Simulation summary

cubic Ga₄SbAs₃ [P4̄3m]
functional: GFN1-xTB (tight binding)
cell volume per atom: 25.3 Å3/atom

β-Cu₂BaS₂
functional: PBEsol
cell volume per atom: 18.3 Å3/atom
measured: Cu2BaS2 (Pnma): volume = 19.67 Å³/atom (diffraction)

tetragonal PdO [P42/mmc]
functional: r2SCAN
cell volume per atom: 12.5 Å3/atom
measured: volume = 12.23 Å³/atom (diffraction)

GaAl2As3 [P3m1]
functional: PBEsol
cell volume per atom: 22.9 Å3/atom